Ti2TaC2N (P6_3/mmc, No. 194) by r²SCAN -> incompressibility 297 GPa
Ni3Cu2 (C2/m, No. 12) by r²SCAN -> incompressibility 194 GPa
LiV6O7 (C2/m, No. 12) by r²SCAN -> incompressibility 176 GPa
T′-La4Ni3O8 by r2SCAN+U -> incompressibility 142 GPa [measured: bulk modulus = 134 GPa (synchrotron powder XRD in a diamond anvil cell)]
LiBeSb (P63mc) by r2SCAN+rVV10 -> incompressibility 60 GPa
CaFeB4 (Pbam, No. 55) by r²SCAN -> incompressibility 182 GPa
CaLaGe3 (Cmcm) by r²SCAN -> incompressibility 58 GPa
BaIn3Ta4O12 (R-3m, No. 166) by r²SCAN -> incompressibility 149 GPa